DFT results

As measured, CaCd2Sb2 (P-3m1) has a = 4.649, c = 7.597 Å (diffraction). When CaCd2Sb2 (P-3m1) is calculated with PBE, the density is 5.719 g/cm³, the mean distance to the nearest neighbour is 2.983 Å, the lattice constant a is 4.722 Å, the lattice constant c is 7.644 Å and the mean distance from the Ca site to its 6 nearest neighbours is 3.267 Å.
When CoAs3 (Im-3) is measured, the density is 6.82 g/cm³ (skutterudite, 298 K, X-ray density) and a = 8.206 Å (skutterudite, 298 K). We ran PBE on skutterudite CoAs3 and found that its density is 6.670 g/cm³, its mean distance to the nearest neighbour is 2.345 Å, its lattice constant a is 8.267 Å and its mean distance from the As site to its 4 nearest neighbours is 2.457 Å.
We ran PBEsol on Ga4NP2As (R3m) and found that its density is 4.829 g/cm³, its mean distance to the nearest neighbour is 2.218 Å, its lattice constant a is 3.734 Å, its lattice constant c is 36.71 Å and its mean distance from the Ga site to its first shell of neighbours is 2.287 Å.
When InGa5N5Sb (P3m1) is calculated with LDA, the density is 6.413 g/cm³, the mean distance to the nearest neighbour is 2.009 Å, the lattice constant a is 3.200 Å, the lattice constant c is 19.14 Å and the mean distance from the N site to its 4 nearest neighbours is 1.974 Å.
In the lab, In2Se3 (R-3m) shows a = 4.025, c = 28.762 Å (α (rhombohedral, R)). In the lab, In2Se3 (P63/mmc) shows a density of 5.67 g/cm³. When β-In2Se3 (R-3m) is calculated with r²SCAN+D3(BJ), the density is 6.087 g/cm³, the mean distance to the nearest neighbour is 2.704 Å, the lattice constant a is 3.960 Å, the lattice constant c is 28.12 Å and the mean distance from the Se site to its first shell of neighbours is 2.795 Å.
We ran PBE on Cs2PbSnCl6 (P4/mmm) and found that its density is 3.628 g/cm³, its mean distance to the nearest neighbour is 3.061 Å, its lattice constant a is 5.691 Å, its lattice constant c is 11.37 Å and its mean distance from the Cl site to its 2 nearest neighbours is 2.844 Å.
When ZrCrN2 (P4/mmm) is calculated with PBEsol, the density is 6.751 g/cm³, the mean distance to the nearest neighbour is 2.178 Å, the lattice constant a is 3.110 Å, the lattice constant c is 4.355 Å and the mean distance from the Cr site to its 6 nearest neighbours is 2.192 Å.
We ran PBE on ordered Si0.5Sn0.5 (P3m1) and found that its density is 4.374 g/cm³, its mean distance to the nearest neighbour is 2.538 Å, its lattice constant a is 4.290 Å, its lattice constant c is 10.49 Å and its mean distance from the Sn site to its 4 nearest neighbours is 2.668 Å.
We ran r2SCAN on Pb3Si (R3m) and found that its density is 7.548 g/cm³, its mean distance to the nearest neighbour is 2.767 Å, its lattice constant a is 4.606 Å, its lattice constant c is 23.33 Å and its mean distance from the Pb site to its 4 nearest neighbours is 2.896 Å.
We ran r2SCAN on Ge3ZrO8 (Cmmm) and found that its density is 6.106 g/cm³, its mean distance to the nearest neighbour is 1.961 Å, its lattice constant a is 7.924 Å, its lattice constant b is 9.902 Å, its lattice constant c is 3.030 Å and its mean distance from the Ge site to its 8 nearest neighbours is 2.127 Å.
When TaReS2Se2 (P-6m2) is calculated with PBE+D3(BJ), the density is 8.760 g/cm³, the mean distance to the nearest neighbour is 2.491 Å, the lattice constant a is 3.294 Å, the lattice constant c is 11.88 Å and the mean distance from the Re site to its 6 nearest neighbours is 2.516 Å.
When Ni3HgC (Pm-3m) is calculated with PBE, the density is 11.02 g/cm³, the mean distance to the nearest neighbour is 2.103 Å, the lattice constant a is 3.884 Å and the mean distance from the Ni site to its 2 nearest neighbours is 1.942 Å.
We ran PBEsol on GaAl5As6 (P3m1) and found that its density is 3.954 g/cm³, its mean distance to the nearest neighbour is 2.458 Å, its lattice constant a is 4.017 Å, its lattice constant c is 19.66 Å and its mean distance from the As site to its 4 nearest neighbours is 2.459 Å.
Experiment gives CuScO2 (P63/mmc) a = 3.219, c = 11.404 Å (300 K, diffraction). When 2H-CuScO2 (P63/mmc) is calculated with PBEsol, the density is 4.635 g/cm³, the mean distance to the nearest neighbour is 1.898 Å, the lattice constant a is 3.199 Å, the lattice constant c is 11.36 Å and the mean distance from the Sc site to its 6 nearest neighbours is 2.106 Å.
We ran PBE on Sr2OsGeO6 (Fm-3m) and found that its density is 7.334 g/cm³, its mean distance to the nearest neighbour is 2.094 Å, its lattice constant a is 7.850 Å and its mean distance from the Os site to its 6 nearest neighbours is 2.015 Å.
When TaCu (R-3m) is calculated with PBEsol, the density is 13.48 g/cm³, the mean distance to the nearest neighbour is 2.760 Å, the lattice constant a is 2.760 Å, the lattice constant c is 13.70 Å and the mean distance from the Ta site to its 12 nearest neighbours is 2.772 Å.